At the r2SCAN level, Y4PtGa12 (Im-3m) shows a density of 7.31 g/cm³, a ΔE vs. competing phases of 0 meV per atom, a cohesive energy Ec of 3.98 eV atom⁻¹ and a DOS at the Fermi level of 0.19 per eV per atom. At the r2SCAN level, MgZnCl4 (P2/m) shows a volume per atom of 22.7 A^3/atom. In experiments on Bi2Sn2O7 (phase not stated), the optical gap is 2.79 eV (powder, direct-transition Tauc plot, UV-vis diffuse reflectance). According to r²SCANh, Bi2Sn2O7 (P212121) has a calculated electronic band gap of 3.79 eV. According to r²SCAN+rVV10, NbO2I (Ama2) has a volume per atom of 19.3 A^3/atom. According to r²SCAN+rVV10, Hf3O2S4 (C2/m) has a formation enthalpy of -2.43 eV atom⁻¹. According to r²SCAN+rVV10, the NiHf3Se6(0001) surface (P63cm) (spin-unpolarized) (remark: may be polar) has an E_surf of 0.27 J/m^2. At the r2SCAN level, Mn5Ni2Bi4 (F-43m) shows a largest local moment of 4.20 μB, a Js of 1.17 T, an abs(P(EF)) of 4 % and a lowest energy among non-FM spin configurations, referenced to FM of 10 meV per magnetic atom. At the Boltzmann equation in PET-MAD, on a structure that the potential relaxed and DFT didn't level, Be2B2O5 (Cc) (temperature: 300) shows a Tr(κL)/3 at room temperature (BTE, ML interatomic potential) of 80.86 W/(m·K), a largest eigenvalue of the κl tensor at room temperature (MLIP + BTE) of 95.50 W/(m·K), a lattice thermal conductivity along the least conductive direction at room temperature (BTE, machine-learned potential) of 70.94 W/(m·K), a highest-to-lowest directional ratio of lattice thermal conductivity κl at room temperature obtained by solving the BTE with a machine learning potential (MLP) of 1.35, a κL,avg (300 K, isotopically pure, BTE, MLIP) of 82.34 W/(m·K) and a phonon ⟨Γ/ω⟩ at room temperature (MLIP, BTE) of 0.27 %. At the r²SCAN+U level, ThTiO4 (I41/amd) shows a shear modulus of 52 GPa and an elastic modulus (E) of 141 GPa. Experimentally, Nb3Ga (Pm-3n) has a volume of 17.21 Å³/atom (diffraction). At the r2SCAN level, A15 Nb3Ga shows a volume per atom of 17.2 A^3/atom. According to r²SCAN+U, GaV2O4F (C2/m) has a formation enthalpy of -2.47 eV atom⁻¹. At the r2SCAN level, Sn3TaO8 (Immm) shows a formation enthalpy of -2.10 eV atom⁻¹. At the r2SCAN level, Li4Au2InSn (R3m) shows a K0 of 63 GPa. At the r2SCAN level, Sr2CaOs9Pt3Sb36 (P-3) shows a net magnetization of 0.00 Bohr magnetons per atom. At the strained cells' levels (r²SCAN, without spin-orbit coupling) level, CuAsTeSe (P21/c) (temperature: 600, bands: hse06, carriers: holes, doping: 19) shows a valence-band deformation potential of 3.6 eV. According to r2SCAN, Mg4Ti2Ta3N9 (P-3m1) has an ωp,mid/ωp,max (principal values) of 1, a flat-surface solar absorptance of 53 %, a visible light transmittance of a film 200 nm thick of 4 %, a plasmonic quality factor −ε1/ε2 at 555 nm of 0.00, an optical reflectivity at a wavelength of 555 nm of 17 % and a difference in %R between polarizations (λ = 555 nm) of 2 points.